Within DFT (PBEsol), orthorhombic Hf₂SnSiO₈ [Imm2] is found to have a mean atomic volume of 11.2 Å³/atom.
Within DFT (PBEsol), trigonal Zn₂SrCO [P3m1] is found to have a mean atomic volume of 14.3 Å³/atom.
trigonal SnHg₂PbO₅ [P3m1] was studied in PBE+D3(BJ), where its mean atomic volume equals 16.0 Å³/atom.
Within PBE+U, smithsonite (ZnCO₃) is found to have a mean atomic volume of 9.7 Å³/atom. As measured, it has a volume of 9.39 Å³/atom (diffraction).
orthorhombic Pb₂Cs₂Br₃I₃ [Cmmm] ((010) plane strained biaxially by -0.75%) was studied in DFT (PBEsol), where its mean atomic volume equals 44.3 Å³/atom.
tetragonal Cr₂Y₂O₃S₃ [P-4m2] was studied in MACE-MPA-0 (machine-learned potential), where its mean atomic volume equals 17.0 Å³/atom.
Within SevenNet-l3i5 (machine-learned potential), rhombohedral ZnScInO₄ [R3m] ((0001) plane strained biaxially by +1%) is found to have a mean atomic volume of 13.2 Å³/atom.
tetragonal Bi₂Cd [I4₁22] was studied in DFT (r2SCAN), where its mean atomic volume equals 35.0 Å³/atom.
Within DFT (PBE), B3NPAs [P3m1] is found to have a mean atomic volume of 10.6 Å³/atom.
Within SevenNet-l3i5+D3(BJ) (machine-learned potential), orthorhombic Sn₂HfSiO₈ [Cmm2] (-0.75% uniaxial deformation along [010]) is found to have a mean atomic volume of 11.2 Å³/atom.
Within SevenNet-l3i5 (machine-learned potential), orthorhombic NiPtCoCu [Pmmm] is found to have a mean atomic volume of 12.4 Å³/atom.
hexagonal ordered W₀.₅Mo₀.₅S₂ [P-6m2] was studied in rev-vdW-DF2, where its mean atomic volume equals 17.9 Å³/atom.
tetragonal ordered MgSe₀.₅S₀.₅ [P-4m2] was studied in r²SCAN+rVV10, where its mean atomic volume equals 24.1 Å³/atom.
orthorhombic MgGeO₂ [Amm2] (external pressure of 5 GPa) was studied in PET-OMat-S (machine-learned potential), where its mean atomic volume equals 11.3 Å³/atom.
Within DFT (PBEsol), hexagonal FeRbCl₃ [P6₃/mmc] ((0001) plane strained biaxially by +2%) is found to have a mean atomic volume of 24.9 Å³/atom.
Within DFT (PBEsol), orthorhombic AlCuCo [Imma] is found to have a mean atomic volume of 12.2 Å³/atom.